{"formula": "cubic RuNbAs", "sg": "F-43m", "xc": "DFT (PBEsol)", "theoretical E_g [eV]": 0.3}
{"formula": "tetragonal AlNaS2", "sg": "I-42d", "xc": "HSEsol", "theoretical E_g [eV]": 4.7}
{"formula": "Li7Si2B2", "sg": "R-3m", "xc": "DFT (PBE)", "theoretical E_g [eV]": 0.0}
{"formula": "orthorhombic Pb2BaCl6", "sg": "Pnma", "xc": "HSEsol", "theoretical E_g [eV]": 4.9}
{"formula": "hexagonal Cu3Co2La", "sg": "P6/mmm", "xc": "DFT (PBE)", "theoretical E_g [eV]": 0.0}
{"formula": "rhombohedral AuK3Se2", "sg": "R-3c", "xc": "hybrid DFT (HSE06)", "theoretical E_g [eV]": 3.0}
{"formula": "rhombohedral YKS2", "sg": "R-3m", "xc": "DFT (PBE)", "theoretical E_g [eV]": 2.4, "lab value": "YKS2 (R-3m): band gap 4.01 eV (doped, band edge in photoluminescence excitation)"}
{"formula": "monoclinic AuAgBr4", "sg": "C2/c", "xc": "rev-vdW-DF2", "theoretical E_g [eV]": 0.6}
{"formula": "monoclinic Sr2As2O3Se2", "sg": "C2", "xc": "hybrid DFT (HSE06)", "theoretical E_g [eV]": 2.7}
{"formula": "rhombohedral Ni9O8F2", "sg": "R-3m", "xc": "r2SCAN+U", "theoretical E_g [eV]": 3.5}
{"formula": "CaZrO2", "sg": "P63/mmc", "xc": "DFT (PBE)", "theoretical E_g [eV]": 0.5}
{"formula": "hexagonal cesium magnesium trichloride (CsMgCl3)", "sg": "P63/mmc", "xc": "DD-r2SCANH with spin-orbit coupling", "theoretical E_g [eV]": 8.9, "lab value": "band gap 8.5 eV"}
{"formula": "MgSiF6", "sg": "P-31c", "xc": "DFT (r2SCAN)", "theoretical E_g [eV]": 8.9}
{"formula": "CeCoRuAs2", "sg": "Cmme", "xc": "hybrid DFT (HSE06)", "theoretical E_g [eV]": 0.0}
{"formula": "BaCl2", "sg": "P-62m", "xc": "hybrid DFT (HSE06)", "theoretical E_g [eV]": 5.8}
{"formula": "monoclinic CsNiSe2H", "sg": "P21/m", "xc": "hybrid DFT (HSE06)", "theoretical E_g [eV]": 2.0}
{"formula": "orthorhombic ordered HfI0.5Br1.5", "sg": "Pmn21", "xc": "hybrid DFT (HSE06)", "theoretical E_g [eV]": 1.1}
{"formula": "orthorhombic lithium iron(II) chloride", "sg": "Imma", "xc": "r2SCAN+U", "theoretical E_g [eV]": 3.4}
{"formula": "triclinic Ba3Sb2Te6", "sg": "P-1", "xc": "r2SCAN+rVV10", "theoretical E_g [eV]": 1.6}
{"formula": "orthorhombic SnNi2Sr6", "sg": "Immm", "xc": "DFT (r2SCAN)", "theoretical E_g [eV]": 0.0}
{"formula": "monoclinic YTlBr4", "sg": "P2/c", "xc": "hybrid DFT (HSE06)", "theoretical E_g [eV]": 4.5}
{"formula": "monoclinic LiAsTeS", "sg": "P21/m", "xc": "hybrid DFT (HSE06)", "theoretical E_g [eV]": 0.4}
{"formula": "Ni3Co2Se5", "sg": "C2", "xc": "DFT (r2SCAN)", "theoretical E_g [eV]": 0.0}
{"formula": "tetragonal VCuRbS4", "sg": "I-4", "xc": "DFT (r2SCAN)", "theoretical E_g [eV]": 0.0}